First-principles data

Within WC, Sc2GeSiO7 in Cm is found to have a calculated bandgap energy of 4.42 eV.
Within r²SCAN+D3(BJ), Mo4SSeTe6 in Pm (+0.5% uniaxial strain parallel to [010]) is found to have a d_max from Mo to its first coordination shell of 2.724 angstrom and a mean lateral strain ε_lat of -0.099 %.
Within GGA-PBEsol, Pb4Nb2O9 in P-3m1 (at 8 gigapascals) is found to have a CBM effective mass of 0.60 m₀.
CdBe4SSe4 in Imm2 was studied in PBE+SOC (remark: doubtful: it includes the strain energy of another functional's geometry), where its formation energy equals -0.73 eV atom⁻¹.
Within GGA-PBEsol, Ba2HfZrO6 in P4/mmm is found to have a low-frequency dielectric constant of 53.7.
Within PW91, ZrWN2 in P-6m2 is found to have a D(E) averaged from about 0.2 eV below to about 0.2 eV above E_F of 0.155 states/eV per atom and a mean magnitude of the group velocity on the Fermi surface of 2.952 10⁵ m/s.
cubic CsO4Cl was studied in GGA-PBE, where its mean atomic volume equals 22.0 A^3/atom. When it is measured, the volume is 21.01 Å³/atom (diffraction).
Within PET-OMat-S (machine-learned potential), HfZrS4 in R-3m is found to have a mean atomic volume of 19.3 A^3/atom.
Within GGA-PBEsol, Zr2AlN3 in I4/mmm is found to have a formation energy of -1.61 eV atom⁻¹.
Within PET-OMat-S (machine-learned potential), Zn5S4Se in I-4m2 (+2.4% biaxial strain in (001), no Poisson relaxation) is found to have a strain energy of 10.37 meV per atom and a mean in-plane stress σ_∥ (positive = tensile) of 3.144 GPa.
PbZnSeTe in P3m1 was studied in GGA-PBEsol, where its lowest optical phonon frequency at Γ (imaginary shown as negative) equals 24.85 cm^-1, its mean electronic dielectric constant ε_∞ equals 9.256 and its direction-averaged n(0) equals 3.042.
W3NbS8 in P-6m2 was studied in AM05 (remark: doubtful), where its D(E) averaged from about 0.4 eV below to about 0.4 eV above E_F equals 0.186 states/eV per atom.